Computed values

| Crystal | Symmetry | System | Functional | Remark | Result | measured |
|---|---|---|---|---|---|---|
| HfZr3O8 | Immm | - | TPSS | - | calculated maximum gap around the Fermi energy 3.739 eV; calculated energy gap between occupied and unoccupied states 3.739 eV | - |
| MgZnO2 | C2 | - | HSE06@PBE | - | calculated maximum gap around the Fermi energy 3.696 eV; calculated energy gap between occupied and unoccupied states 3.696 eV | Mg0.5Zn0.5O (alloy): band gap = 4.5 eV (film, metastable solid solution) |
| orthorhombic SiSe2 | - | neutral Se_Si defect, simulation box of 36 atoms | HSE06@PBE | - | calculated maximum gap around the Fermi energy 1.949 eV; calculated energy gap between occupied and unoccupied states 1.949 eV | undoped SiSe2 (phase not stated): band gap = 2.4 eV |
| SiC3 | R3m | O_C defect (next to 3 C and 1 Si), -0.75% biaxial strain in the (0001) plane (cubic {111}), 1 in 21 substituted | HSE | - | calculated maximum gap around the Fermi energy 0.869 eV; calculated energy gap between occupied and unoccupied states 0.406 eV | - |
| gallium aluminum arsenide GaAl2As3 | Cm | Cd_Al defect, 1 out of 10 | GGA-PBEsol | doubtful: it relaxed to a cell whose proportions differ from the given one's by over 8% | calculated maximum gap around the Fermi energy 1.132 eV; calculated energy gap between occupied and unoccupied states 0.000 eV | - |
| Mg2ZnO3 | P21/m | neutral O vacancy (next to 3 Mg and 3 Zn), 24-atom cell | GGA-PBEsol | - | calculated maximum gap around the Fermi energy 2.178 eV; calculated energy gap between occupied and unoccupied states 2.178 eV | - |
| GaB4P5 | Cm | neutral P vacancy (site 1 of 5), 30-atom cell | HSE | - | calculated maximum gap around the Fermi energy 0.434 eV; calculated energy gap between occupied and unoccupied states 0.000 eV | - |
| Cd5ZnSSe5 | Pm | neutral Zn_Cd defect (site 5 of 5), simulation box of 24 atoms | HSE03 | - | calculated maximum gap around the Fermi energy 1.319 eV; calculated energy gap between occupied and unoccupied states 1.319 eV | - |
| ZrOSe | P4/nmm | - | mBJ | - | calculated maximum gap around the Fermi energy 1.143 eV; calculated energy gap between occupied and unoccupied states 1.143 eV | - |
| SnGeO4 | Cmmm | - | PBE+D3(BJ) | - | calculated maximum gap around the Fermi energy 0.542 eV; calculated energy gap between occupied and unoccupied states 0.542 eV | - |
| wurtzite AlAs | - | Sn_As defect, 1 out of 18 | rSCAN | - | calculated maximum gap around the Fermi energy 1.674 eV; calculated energy gap between occupied and unoccupied states 0.000 eV | undoped AlAs (phase not stated): band gap = 2.22 eV (77 K, indirect) |
| scandium aluminum oxide ScAl3O6 | R3 | neutral Va_Al defect (site 1 of 3), simulation box of 40 atoms | LDA | - | calculated maximum gap around the Fermi energy 4.685 eV; calculated energy gap between occupied and unoccupied states 0.000 eV | - |
| PbAlS2F | P4/mmm | O_F defect, O doping level: 25% | LDA | - | calculated maximum gap around the Fermi energy 0.509 eV; calculated energy gap between occupied and unoccupied states 0.000 eV | - |
| gallium phosphide GaP | P3m1 | +0.75% biaxial strain in the (0001) plane | GGA-PBE | - | calculated maximum gap around the Fermi energy 1.157 eV; calculated energy gap between occupied and unoccupied states 1.157 eV | GaP (phase not stated): band gap = 2.26 eV (indirect, p-type) |
| tetragonal PbTiO3 | - | Al_Pb defect, Al doping level: 25% | r²SCAN | - | calculated maximum gap around the Fermi energy 2.815 eV; calculated energy gap between occupied and unoccupied states 0.000 eV | - |
| FeSi-type RuSi | P213 | neutral Ru vacancy, 32-atom cell | HSE | - | calculated maximum gap around the Fermi energy 0.678 eV; calculated energy gap between occupied and unoccupied states 0.000 eV | undoped RuSi (P213): band gap = 0.26 eV (electrical transport) |
| Sc2YInAl2N6 | P1 | neutral In_Sc defect (site 1 of 2), simulation box of 36 atoms | HSE | - | calculated maximum gap around the Fermi energy 3.388 eV; calculated energy gap between occupied and unoccupied states 3.388 eV | - |
| MgZn2SeTe2 | Cm | - | mBJ | - | calculated maximum gap around the Fermi energy 2.121 eV; calculated energy gap between occupied and unoccupied states 2.121 eV | - |
| MgSnO2 | Pm | neutral Sn interstitial, 24-atom cell | r²SCAN+rVV10 | - | calculated maximum gap around the Fermi energy 0.575 eV; calculated energy gap between occupied and unoccupied states 0.575 eV | - |
| antifluorite Mg2Ge | - | - | r²SCAN | - | calculated maximum gap around the Fermi energy 0.431 eV; calculated energy gap between occupied and unoccupied states 0.431 eV | band gap = 0.57 eV (optical indirect gap) |
| O3-NaScO2 | - | Mg_Sc defect, 1 out of 7 | LDA | - | calculated maximum gap around the Fermi energy 4.137 eV; calculated energy gap between occupied and unoccupied states 0.000 eV | - |
| matlockite-type BaFCl | P4/nmm | - | HSE06@PBE | - | calculated maximum gap around the Fermi energy 6.860 eV; calculated energy gap between occupied and unoccupied states 6.860 eV | - |
| ordered Ge0.375Si0.625 | Cm | neutral Ge_Si defect (site 2 of 5), simulation box of 32 atoms | GFN1-xTB (tight binding) | - | calculated maximum gap around the Fermi energy 0.241 eV; calculated energy gap between occupied and unoccupied states 0.241 eV | - |
| ordered In0.75Ga0.25P | R3m | Cd_In defect (site 1 of 3), 1 out of 12 | r²SCAN | - | calculated maximum gap around the Fermi energy 0.768 eV; calculated energy gap between occupied and unoccupied states 0.000 eV | In0.75Ga0.25P (P63mc): band gap = 1.6 eV (nanostructure, 10 K, photoluminescence assigned to band-to-band emission) |
| magnesium cadmium zinc oxide MgCdZn4O6 | P1 | - | GGA-PBEsol | - | calculated maximum gap around the Fermi energy 0.732 eV; calculated energy gap between occupied and unoccupied states 0.732 eV | - |
| Ca6PBiCl6 | P4/mmm | - | PBE+D3(BJ) | - | calculated maximum gap around the Fermi energy 1.835 eV; calculated energy gap between occupied and unoccupied states 1.835 eV | - |
| GeBi2Sb2Te7 | P3m1 | - | r²SCAN | - | calculated maximum gap around the Fermi energy 0.361 eV; calculated energy gap between occupied and unoccupied states 0.361 eV | - |
| WMoSe3Te | P3m1 | neutral Va_Se defect (site 1 of 3), simulation box of 24 atoms | HSEsol | - | calculated maximum gap around the Fermi energy 0.784 eV; calculated energy gap between occupied and unoccupied states 0.784 eV | - |
| barium strontium titanium oxide BaSrTi2O6 | Cm | - | r²SCANh | - | calculated maximum gap around the Fermi energy 3.164 eV; calculated energy gap between occupied and unoccupied states 3.164 eV | Ba0.5Sr0.5TiO3 (alloy, Pm-3m): optical gap = 3.05 eV (film, spin-coated at 5500 rpm on Si(100), annealed 850 C, reflectance Tauc plot) |
| SiGe5C6 | P31m | - | r²SCAN+rVV10 | - | calculated maximum gap around the Fermi energy 2.678 eV; calculated energy gap between occupied and unoccupied states 2.678 eV | - |
| ordered Mg0.5Zn0.5Se | P6_3mc | Sb_Mg defect, Sb doping level: 12.5% | HSE | - | calculated maximum gap around the Fermi energy 1.300 eV; calculated energy gap between occupied and unoccupied states 0.000 eV; net spin magnetic moment per cell 0.999 Bohr magnetons; largest single-site spin moment (m_max) 0.195 Bohr magnetons | - |
| Y2GeSiO7 | Cm | neutral Va_O defect (site 5 of 5), simulation box of 33 atoms | HSE06@PBE | - | calculated maximum gap around the Fermi energy 3.702 eV; calculated energy gap between occupied and unoccupied states 3.702 eV | - |